Computed values

Crystal	Symmetry	Case	Functional	Remark	Result	measured
BCo$_2$	I4/mcm, #140	+0.5% uniaxial deformation along [110]	HSE06	doubtful: the cells may differ in a second way, such as a distortion that only some of them made, so their differences needn't come from the stated change	DOS within ~0.2 eV of E$_F$ 0.165 states/eV per atom; spin polarization near the Fermi level 3.81 %; highest spin magnetic moment among all atomic sites 1.702 μB; E$_{strained}$ − E$_{unstrained}$ -0.361 meV/atom; uniaxial stress (tension positive) 1.879 GPa	unstrained BCo2 (tetragonal CuAl2-type, I4/mcm): ordered moment 0.8 μB (for Co)
WP2	C2/m	+1.12% shear strain between [010] and [100]	SevenNet-l3i5 (machine-learned potential)	-	E$_{strained}$ − E$_{unstrained}$ 0.335 meV/atom; tangential stress 0.628 GPa	-
Hf$_4$SSe$_9$V	P3m1, #156	-	r²SCAN+D3(BJ)-ATM	-	mean atomic volume 24.2 A^3/atom	-
Al$_3$As$_2$In$_3$N$_4$	P3m1, #156	-	PET-OMat-S (machine-learned potential)	without LO-TO splitting	highest optical phonon frequency at Γ 750 1/cm	-
Al$_2$CoIr$_2$	I4/mmm, #139	-	PET-OMat-S (machine-learned potential)	-	mean atomic volume 13.9 A^3/atom	-
AlBrS	R3m, #160	-	rev-vdW-DF2	-	calculated direct band gap 2.385 eV	-
La2ScGaO6	C2/m	on the lattice of La2ScAlO6	r²SCAN	-	directional harmonic mean hole mass ⟨1/m$_h$*⟩⁻¹ 1.222 mₑ	-
YMn3Zn9	C2/m	-	PBEsol	not the ground state	first-shell ⟨d⟩ at the Zn site 2.787 angstrom	-